DFT results

Ruddlesden-Popper Sr2TiO4 (I4/mmm) by r²SCAN, harmonic (remark: without LO-TO splitting) -> top optical phonon 564 cm⁻¹ [observed: highest zone-centre phonon 578 cm⁻¹ (powder, Raman)]
tetragonal cadmium silicon phosphide (CdSiP2) (No. 122) by r²SCAN+rVV10 (remark: without LO-TO splitting) -> top optical phonon 483 cm⁻¹
413 MAX phase AlTi4N3 by r²SCAN+rVV10 (remark: without LO-TO splitting) -> top optical phonon 620 cm⁻¹ [observed: highest zone-centre phonon 592 cm⁻¹ (300 K, Raman scattering)]
Sn4As3 (R-3m) by MS2 (remark: without LO-TO splitting) -> top optical phonon 165 cm⁻¹ [observed: Sn4As3 (R3m): highest zone-centre phonon 178 cm⁻¹ (single crystal, polarized Raman)]
orthorhombic zirconium tin sulfide (ZrSnS3) (No. 62) by HSEsol (remark: without LO-TO splitting) -> top optical phonon 347 cm⁻¹ [observed: highest zone-centre phonon 331.5 cm⁻¹ (single crystal, 5 K, Raman)]
cubic KTO (KTaO3) (No. 221) by revTPSS (remark: without LO-TO splitting) -> top optical phonon 527 cm⁻¹ [observed: highest zone-centre phonon 838 cm⁻¹ (cubic perovskite, 232 K, infrared reflectance)]
tetragonal Sr-122 (SrFe2As2) (No. 139) by r²SCAN0 (remark: without LO-TO splitting) -> top optical phonon 258 cm⁻¹ [observed: highest zone-centre phonon 264 cm⁻¹ (tetragonal ThCr2Si2 type, 300 K, polarized Raman scattering)]
CsCl-type cesium iodide (No. 221) by r²SCANh (remark: without LO-TO splitting) -> top optical phonon 56 cm⁻¹ [observed: highest zone-centre phonon 63.71 cm⁻¹ (measured phonon dispersion)]
corundum-type Mg4Ta2O9 by rev-vdW-DF2 (remark: without LO-TO splitting) -> top optical phonon 799 cm⁻¹ [observed: highest zone-centre phonon 823 cm⁻¹ (powder, 84 K, Raman scattering)]
AlSb (F-43m) by rVV10 (remark: without LO-TO splitting) -> top optical phonon 300 cm⁻¹ [observed: highest zone-centre phonon 319 cm⁻¹ (infrared reststrahlen reflectivity)]
orthorhombic bismuth(III) sulfide by r²SCANh (remark: without LO-TO splitting) -> top optical phonon 313 cm⁻¹
xenotime holmium phosphate by r²SCANh (remark: without LO-TO splitting) -> top optical phonon 1080 cm⁻¹ [observed: highest zone-centre phonon 1057 cm⁻¹ (Raman)]
rhombohedral bismuth telluride (No. 166) by PET-MAD, harmonic, on a structure that the potential relaxed and DFT didn't (remark: without LO-TO splitting) -> top optical phonon 142 cm⁻¹ [observed: highest zone-centre phonon 134 cm⁻¹ (single crystal, 298 K, A1g Raman mode, bulk, Raman spectroscopy)]
pyrochlore lanthanum hafnate by MS2 (remark: without LO-TO splitting) -> top optical phonon 764 cm⁻¹ [observed: highest zone-centre phonon 755 cm⁻¹ (pyrochlore, powder, highest Raman-active mode, F2g, Raman spectroscopy)]
cubic silicon pyrophosphate (No. 205) by B3LYP (remark: without LO-TO splitting) -> top optical phonon 1354 cm⁻¹ [observed: highest zone-centre phonon 1234 cm⁻¹ (cubic, polycrystal, Ag mode, Raman spectroscopy)]
Ti3GeC2 (P63/mmc) by optB88-vdW (remark: without LO-TO splitting) -> top optical phonon 659 cm⁻¹ [observed: highest zone-centre phonon 664 cm⁻¹ (highest Raman-active mode, A1g, Raman spectroscopy)]